First-principles data

1. LaYPt$_2$ (space group #38): HSE06 density of states within about 0.2 eV of the Fermi level 0.543 states/eV per atom, mean Fermi velocity 5.700 10⁵ m/s
2. CuSO4, N substituting for O (1-fold site) in a sheet, 1 in 16: PBEsol (remark: not the ground state; doubtful) ionization energy 7.31 eV
3. UPt (space group #166), (11-20)-oriented surface, film 8.5 angstroms in thickness: PBEsol+SOC (remark: doubtful) net magnetic moment 0.49 μB/atom
4. ZrTi$_2$MoN$_2$ (space group #10), $\mathrm{C_{N}}$ (next to 4 Ti and 2 Zr), on 1 of 8 sublattice sites: PBEsol density of states within about 0.4 eV of the Fermi level 0.545 states/eV per atom
5. Sb$_2$OS$_2$ (space group #36): r²SCAN hole mass (harmonic mean over directions) 0.439 m_e
6. Sb2AsTe2 (space group C2/m): HSE06+D3(BJ) (remark: doubtful: it includes the strain energy of another functional's geometry) formation energy -0.02 eV/atom
7. Y2BiSbO8 (space group Cmmm): PBEsol formation energy -2.20 eV/atom
8. LaZr$_8$ (space group #139), $\mathrm{V_{Zr}}^{0}$ (next to 2 La and 10 Zr), 27-site supercell, μ_Zr at the Zr-rich limit: PBEsol formation energy 1.38 eV
9. CoPdAs$_6$ (space group #12), $\mathrm{V_{Pd}}^{0}$, relative to the pure elements, supercell of 32 atoms: AM05 (remark: doubtful: it includes the strain energy of another functional's geometry) formation energy 2.07 eV
10. Y$_6$As$_2$SbBi$_3$ (space group #2), $\mathrm{Sb_{As}}^{0}$, relative to the pure elements, supercell of 36 atoms: r²SCAN+D3(BJ) formation energy 0.80 eV
11. PtNi3Al4 (space group I4/mmm), neutral Al-on-Pt antisite, 32-atom cell, from the pure elements: LDA (remark: doubtful: it includes the strain energy of another functional's geometry) formation energy 2.38 eV
12. Mg$_4$SnSb (space group #123), $\mathrm{Sb_{Sn}}^{0}$, relative to the pure elements, supercell of 48 atoms: r²SCAN (remark: doubtful) formation energy 0.26 eV
13. BaPd$_2$Sn$_2$ (space group #129), (100)-oriented surface, film 4.7 angstroms in thickness: r²SCAN density of states within about 0.2 eV of the Fermi level 0.595 states/eV per atom
14. ScPt$_2$In, (110) thin film, approx. thickness 7 Å, Al instead of the outermost In: r²SCAN (remark: doubtful) work function 4.31 eV
15. RbNa$_2$H$_3$ (space group #71), (100)-oriented surface, film 7.6 angstroms in thickness: N12-SX electron affinity 1.05 eV
16. Mg$_2$Zn$_4$S$_3$Se$_3$ (space group #6), $\mathrm{Br_{Se}}$ (site 3 of 3), on 1 of 6 sublattice sites: HSE06 calculated widest gap near the Fermi level 2.813 eV, calculated gap between filled and empty levels 0.000 eV
17. Cu$_2$HgSiS$_2$Te$_2$ (space group #42): AM05 formation energy -0.16 eV/atom
18. Zr$_2$CrN$_3$ (space group #71), (001)-oriented surface, film 9.3 angstroms in thickness: r²SCAN surface energy 2.69 J/m2
19. NbCu$_2$Zn$_3$ (space group #123), $\mathrm{Cd_{Zn}}$ (14-fold site), on 1 of 12 sublattice sites: r²SCAN lattice constant a 2.868 Å, lattice constant c 10.10 Å, mean distance from the doped site to its 14 nearest neighbours 2.776 Å, change in volume per atom 2.045 %
20. Pb8Se3S5 (space group P2/m): r²SCAN volume 27.7 Å³/atom
21. cotunnite-type ZrO$_2$: r²SCAN volume 10.1 Å³/atom; vs experiment: ZrO2 (P21/c): volume 11.73 Å³/atom (298 K, diffraction)
22. NaTlO$_2$ (space group #141), (101)-oriented surface, film 8.5 angstroms in thickness: r²SCAN ionization energy 4.89 eV
23. In$_7$AsSb$_6$ (space group #160), $\mathrm{V_{Sb}}^{0}$ (site 5 of 6), supercell size: 42 atoms: WC density of states within about 0.4 eV of the Fermi level 0.157 states/eV per atom
24. ZrTaCoNi3 (space group R3m): EAM (force field) transverse speed of sound in a polycrystal 2.514 km/s, elastic Debye temperature 355.2 K